{"compound": "NaY3C2", "space_group": "P63/mmc", "method": "r2SCAN meta-GGA", "bulk modulus [GPa]": 39}
{"compound": "Ag2HgSiTe2Se2", "space_group": "C2", "method": "r2SCAN+rVV10", "bulk modulus [GPa]": 35}
{"compound": "Ca2Sc8Pt9", "space_group": "I4/mmm", "method": "r2SCAN meta-GGA", "bulk modulus [GPa]": 103}
{"compound": "Ti2ZnN", "space_group": "Cmcm", "method": "r2SCAN meta-GGA", "bulk modulus [GPa]": 164}
{"compound": "CuNiO2", "space_group": "C2/m", "method": "r2SCAN meta-GGA", "bulk modulus [GPa]": 182}
{"compound": "Pt6SnTe", "space_group": "I4mm", "method": "r2SCAN meta-GGA", "bulk modulus [GPa]": 175}
{"compound": "Ce20BiO42", "space_group": "P-3", "method": "r2SCAN meta-GGA", "bulk modulus [GPa]": 189}
{"compound": "CaCdMn11Al7Si11O44(AsO4)", "space_group": "P1", "method": "r2SCAN+U", "bulk modulus [GPa]": 169}
{"compound": "CoAl2", "space_group": "Fm-3m", "method": "r2SCAN meta-GGA", "bulk modulus [GPa]": 127}
{"compound": "LiSr2Zn2GaN4", "space_group": "C2/m", "method": "r2SCAN meta-GGA", "bulk modulus [GPa]": 113}
{"compound": "W9FeAl", "space_group": "Cmmm", "method": "r2SCAN meta-GGA", "bulk modulus [GPa]": 269}
{"compound": "NiCu12Ga3", "space_group": "Im-3m", "method": "r2SCAN meta-GGA", "bulk modulus [GPa]": 155}
{"compound": "LiCuO2", "space_group": "C2/m", "method": "r2SCAN+U+rVV10", "bulk modulus [GPa]": 97}
{"compound": "NiTe2", "space_group": "Pa-3", "method": "r2SCAN meta-GGA", "bulk modulus [GPa]": 50, "lab value": "NiTe2 (P-3m1): bulk modulus 53.3 GPa (synchrotron powder XRD at room temperature)"}
{"compound": "GaTe", "space_group": "R3m", "method": "r2SCAN meta-GGA", "bulk modulus [GPa]": 18, "lab value": "GaTe (C2/m): bulk modulus 30 GPa (lattice constants under pressure)"}
{"compound": "CsZr3CoAs2S2", "space_group": "R-3m", "method": "r2SCAN meta-GGA", "bulk modulus [GPa]": 89}
{"compound": "Sc2Nb5Ga3Al20", "space_group": "Cmmm", "method": "r2SCAN meta-GGA", "bulk modulus [GPa]": 120}
{"compound": "La2AuAs4", "space_group": "Pm", "method": "r2SCAN meta-GGA", "bulk modulus [GPa]": 75}
{"compound": "Cu2HgSnTeSe3", "space_group": "Cm", "method": "r2SCAN+rVV10", "bulk modulus [GPa]": 60}
{"compound": "ZnIn2Se4", "space_group": "Fd-3m", "method": "r2SCAN+rVV10", "bulk modulus [GPa]": 67}
{"compound": "CrSn2O4(PO4)2", "space_group": "P-1", "method": "r2SCAN+rVV10", "bulk modulus [GPa]": 48}
{"compound": "TlCdCl3", "space_group": "Pnma", "method": "r2SCAN+rVV10", "bulk modulus [GPa]": 38}
{"compound": "CuZn2O3", "space_group": "Imm2", "method": "r2SCAN meta-GGA", "bulk modulus [GPa]": 122}
{"compound": "Ca8GaGe3", "space_group": "Pm-3m", "method": "DFT (PBEsol)", "bulk modulus [GPa]": 35}